[MACE-MPA-0 (machine-learned potential)] In2GaAlO6 (P-6m2), +3.6% biaxial strain in the (0001) plane: volume = 12.1 Å³/atom
[PET-OMat-S (machine-learned potential)] BaSeO4 (F-43m), at 2.5 GPa: volume = 18.2 Å³/atom; vs measured: BaSeO4 (Pnma) at ambient pressure: volume 15.63 Å³/atom (293 K, diffraction)
[PET-OMat-S (machine-learned potential)] PbSb2Te4 (I-4m2): volume = 35.5 Å³/atom
[PBEsol] HfZr3O8 (P-4m2), +1.5% biaxial strain in the (001) plane: volume = 11.3 Å³/atom